[PW91] SnInTi6 [P-6m2]: electronic density of states near the Fermi level (within about 0.4 eV) = 1.169 states/eV per atom
[DFT (r2SCAN)] Heusler SnCo2Ti [Fm-3m]: electronic density of states near the Fermi level (within about 0.4 eV) = 0.217 states/eV per atom, largest single-site spin moment (m_max) = 1.204 μ_B; vs measured: ordered moment 1.03 μB (for Co, Moment per Co)
[TPSS] Al9Nb2Ta [Immm]: electronic density of states near the Fermi level (within about 0.4 eV) = 0.175 states/eV per atom
[DFT (r2SCAN)] NbTiCN [P4/mmm], neutral Ti_Nb, simulation box of 32 atoms: electronic density of states near the Fermi level (within about 0.4 eV) = 0.367 states/eV per atom